Calculated properties

[DFT (r2SCAN)] FLi₂Pd (R3̄m): average volume per atom = 10.9 Å³ per atom
[DFT (r2SCAN)] ClKO₂S (P2₁): formation energy from the elements = -1.54 eV per atom
[r2SCAN, averaged at 300 K] FeGeO₃ (P1̄): average effective mass of holes = 2.86 m₀
[r2SCAN+rVV10] AsBrRa₂ (R3̄m): ρ = 6.05 g cm⁻³, formation energy ΔE_cp relative to the most competing phases = -37 meV/atom, cohesive energy E_c = 3.73 eV per atom
[rev-vdW-DF2] Al₂Br₆I₂Pb (C2/m): average volume per atom = 36.3 Å³ per atom
[DFT (r2SCAN)] CuS₂Sc (P3m1): total (electronic + ionic) dielectric constant = 18.0
[r2SCAN+rVV10] H2O (Pca21): average volume per atom = 6.1 Å³ per atom; vs measured: H2O (R-3): volume 8.45 Å³/atom (diffraction)
[hybrid DFT (HSE06)] Cu₂Se₃Si (Imm2): theoretical electronic band gap = 0.52 eV
[DFT (r2SCAN)] MoO₄Sn (P2₁3): average volume per atom = 16.4 Å³ per atom
[hybrid DFT (HSE06)] HgO₂Rb₂ (I4/mmm): theoretical electronic band gap = 3.52 eV
[DFT (r2SCAN)] Ca₃NP (R3̄c): formation energy from the elements = -1.24 eV per atom
[DFT (r2SCAN)] HRbSe (P2₁/m): ρ = 3.12 g cm⁻³, formation energy ΔE_cp relative to the most competing phases = -88 meV/atom, cohesive energy E_c = 2.70 eV per atom
[HSE06 with spin-orbit coupling] mitrofanovite Pt₃Te₄: HSE06+SOC band gap = 0.00 eV
[phonons alone in PBEsol, at 300 K] As₄Ir₄Na₃ (I4̄3m): electron λ_mfp(300 K) = 5.5 nm
[at 1064 nm, r2SCAN carried to HSE06's gap by Miller's rule] AcGaO₆Te (P312), wavelength: 1064: effective nonlinear coefficient d_eff at 1064 nm in the optimum phase-matching direction = 0.66 pm/V, d_eff²/n³ for phase-matched SHG at 1064 nm = 0.07 pm²/V², powder SHG coefficient at 1064 nm = 0.71 pm/V, largest nonlinear optical coefficient d at 1064 nm with all waves polarised in the same direction = 1.04 pm/V
[hybrid DFT (HSE06)] Bi2SnTe4 (R-3m): theoretical electronic band gap = 0.83 eV
[DFT (r2SCAN)] PdH (P3m1): formation energy ΔE_cp relative to the most competing phases = 29 meV/atom, D(E_F) = 0.22 per eV per atom
[r2SCAN+rVV10] CaCuGe (P4/nmm): net magnetic moment μ = 0.00 μB per atom
[DFT (r2SCAN)] NbNdO₆Ti (Pna2₁) (remark: 4f moments left out): net magnetic moment μ = 0.00 μB per atom
[DFT (r2SCAN)] Cs2BaCeO4 (C2/m): net magnetic moment μ = 0.00 μB per atom
[DFT (r2SCAN)] NbSb₂ (C2/m): energy width of the hyperbolic regime = 0.00 eV, C* = 2, L* value = 76, a* = 0.00, CIELAB b* = -2, solar absorptance of a flat surface = 51 %
[DFT (r2SCAN)] Be₂CNi₂Th (I4/mmm): formation energy from the elements = -0.27 eV per atom
[DFT (r2SCAN)] WBeB (P63/mmc): ρ = 12.22 g cm⁻³, cohesive energy E_c = 6.27 eV per atom, D(E_F) = 0.259 per eV per atom
[DFT (PBEsol)] FeS₄TlV (I222): maximum local magnetic moment = 1.61 μ_B, μ_0M_s = 0.00 T, ferromagnetic stabilization energy relative to the lowest competing magnetic order = -15 meV per magnetic atom